DFT results

Calculations on rhombohedral CdPbSSe (R3m, #160) with PBEsol0 yield a calculated band gap E_g of 2.57 eV. With PBEsol0, we obtain for tetragonal SnZrSr₂O₆ (I4/m, #87) a calculated band gap E_g of 6.24 eV. With hybrid DFT (HSE06), we obtain for Ag3VO4 (C2/c) a calculated band gap E_g of 2.17 eV. With DFT (r2SCAN), we obtain for K4CdAs2 (R-3m) a calculated band gap E_g of 1.02 eV. Calculations on orthorhombic WO₃ (Cmcm, #63) (ε_biax = +0.8% in the (010) plane) with HSE06@PBE yield a calculated band gap E_g of 2.86 eV. As measured, unstrained WO3 (phase not stated) has a band gap of 2.8 eV (orthorhombic). With GW (G₀W₀@PBE), we obtain for trigonal GeSi₅C₆ (P31m, #157) ((101̄0) plane strained biaxially by +1%, remaining dimensions unchanged) a calculated band gap E_g of 3.12 eV. With DFT (LDA), we obtain for cubic Ta₂LiRbO₆ (Fm3̄m, #225) (at 2.5 GPa) a calculated band gap E_g of 2.11 eV. Calculations on cubic HgTe (F4̄3m, #216) with PBE0 yield a calculated band gap E_g of 0.64 eV. Experiment gives it a band gap of 0.0 eV (300 K). Calculations on hexagonal Mo₂CrTaN₄ (P6̄m2, #187) (uniaxial [112̄0] strain of -2.25%, laterally clamped) with DFT (r2SCAN) yield a calculated band gap E_g of 0.00 eV. Calculations on trigonal ScLaO₃ (P3m1, #156) with HSEsol yield a calculated band gap E_g of 5.05 eV. In the lab, ScLaO3 (Pnma) shows a band gap of 6.0 eV (onset of optical conductivity). With PBE+D3(BJ), we obtain for hexagonal Ag₃Cl₂Br (P6̄m2, #187) (same cell size and shape as Na₃Cl₂Br) a calculated band gap E_g of 0.74 eV. Calculations on ZrSi5N8 (Pm) with DFT (PBEsol) yield a calculated band gap E_g of 2.61 eV. Calculations on SrCaF4 (Fd-3m) with HSE06@PBE yield a calculated band gap E_g of 9.08 eV. Calculations on orthorhombic Sn₂AsF (Pmn2₁, #31) with rev-vdW-DF2 yield a calculated band gap E_g of 0.30 eV. Calculations on rhombohedral AlYO₃ (R3̄c, #167) (at 2 GPa) with DFT (PBEsol) yield a calculated band gap E_g of 5.05 eV. With DFT (r2SCAN), we obtain for pyrite-type SiO₂ (at 8 GPa) a calculated band gap E_g of 5.28 eV. Experimentally, SiO2 (amorphous) at ambient pressure has a band gap of 8.9 eV (approximate). Calculations on NaBiS2 (R-3m) (at 4.5 GPa) with PBE0@PBE yield a calculated band gap E_g of 2.70 eV. As measured, NaBiS2 (alloy, Fm-3m) has a band gap of 1.4 eV (nanostructure, optical absorption). With PBE0@PBE, we obtain for orthorhombic AlB₂N₃ (Fmm2, #42) a calculated band gap E_g of 4.74 eV. Calculations on a sheet of GdLuBr6 with hybrid DFT (HSE06) yield a calculated band gap E_g of 5.44 eV. With DFT (r2SCAN), we obtain for monoclinic Ge₄SSe₃ (Pm, #6) a calculated band gap E_g of 1.12 eV. When GeS0.25Se0.75 (alloy, Pnma) is measured, the band gap is 1.27 eV (nanostructure, diffuse reflectance). Calculations on rhombohedral AlIn₆P₄As₃ (R3m, #160) (uniaxial [0001] strain of +1%, laterally clamped) with DFT (LDA) (remark: doubtful: the gap is so narrow that the bands may be crossed or inverted) yield a calculated band gap E_g of 0.14 eV. With DFT (PBE), we obtain for trigonal TiSiO₄ (P3̄m1, #164) (same cell size and shape as HfSiO₄) a calculated band gap E_g of 2.42 eV. Calculations on wurtzite CdSe (P63mc) (+1.2% biaxial strain in the (0001) plane) with LDA (VWN) yield a calculated band gap E_g of 0.23 eV. Experiment gives unstrained CdSe (P63mc) a band gap of 1.8 eV (295 K). With HSE06@PBE, we obtain for a sheet of Sb2Te2Se (+2% biaxial strain in its plane) a calculated band gap E_g of 1.15 eV.